roquesite (copper indium disulfide), +3% biaxial (001) strain at constant perpendicular cell length / HSE06 (remark: without LO-TO splitting) / top zone-centre optical mode: 308 cm^-1; vs experiment: unstrained CuInS2 (I-42d): highest zone-centre phonon 328 cm⁻¹ (infrared spectroscopy)
ordered In<sub>0.75</sub>Al<sub>0.25</sub>P<sub>0.5</sub>Sb<sub>0.5</sub> in Cm / r2SCAN / lowest ω<sub>opt</sub>(Γ) (< 0 if imaginary): 37.76 cm^-1
SrZnO<sub>2</sub> (strontium zincate) in Pnma, P = 8 GPa / B3LYP / calculated band gap E<sub>g</sub>: 4.36 eV; vs experiment: SrZnO2 (Pnma): band gap 3.95 eV (nanostructure, optical absorption edge)
ordered Mo<sub>0.5</sub>W<sub>0.5</sub>Se<sub>0.75</sub>S<sub>1.25</sub> in Cm / rVV10 / maximum zone-centre phonon frequency ω<sub>max</sub> of the modelled cell: 413.9 cm^-1 / ΔH<sub>mix</sub> relative to MoWSe<sub>4</sub> (P-6m2) and MoWS<sub>4</sub> (P-6m2): -2.455 meV per atom
Ge<sub>2</sub>BiSbSe<sub>5</sub> in Cm, uniaxial strain ε = +0.5% along [100] / r2SCAN / first-shell Se bond distance (max.): 3.462 Å
wurtzite beryllium telluride / GFN1-xTB (tight binding) / cell volume per atom: 21.4 Å^3/atom
Cs2InGaSe4 in C2 / PBEsol / hole effective mass m<sub>h</sub>* harmonically averaged over directions: 1.173 m₀ / G<sub>H</sub>: 6.12 GPa / polycrystalline Young's modulus (Hill): 15.81 GPa / maximum zone-centre phonon frequency ω<sub>max</sub> of the modelled cell: 259.2 cm^-1 / ΔH<sub>mix</sub> relative to CsInSe<sub>2</sub> (C2/c) and CsGaSe<sub>2</sub> (C2/c): 4.483 meV per atom / Hill-averaged Poisson ratio: 0.291
intermetallic PtNi in R-3m, +0.5% (11-20) biaxial strain / optB86b-vdW / net spin moment: 0.48 μ_B/atom; vs experiment: unstrained Ni0.5Pt0.5 (alloy, Fm-3m): saturation moment per atom 0.22 μB (average moment per atom)
ZnCN<sub>2</sub> (zinc carbodiimide) in I-42d, uniaxial strain ε = -1.5% along [110] / HSE06 / calculated band gap E<sub>g</sub>: 4.87 eV; vs experiment: unstrained ZnCN2 (I-42d): band gap 4.32 eV (indirect gap)
intermetallic TaAu<sub>5</sub> in Cmmm / PBEsol / electronic density of states near the Fermi level (within about 0.2 eV): 0.729 states/eV per atom / G<sub>H</sub>: 35.61 GPa / polycrystalline Young's modulus (Hill): 100.4 GPa / Hill-averaged Poisson ratio: 0.409 / isotropic aggregate V<sub>P</sub>: 3.510 km/s / v<sub>t</sub> (polycrystal): 1.374 km/s
LaPtI (lanthanum platinum iodide) in P-3m1 / rev-vdW-DF2 / calculated band gap E<sub>g</sub>: 1.05 eV
BeHgS2 in I-42d / r2SCAN / ε<sub>s</sub>: 14.9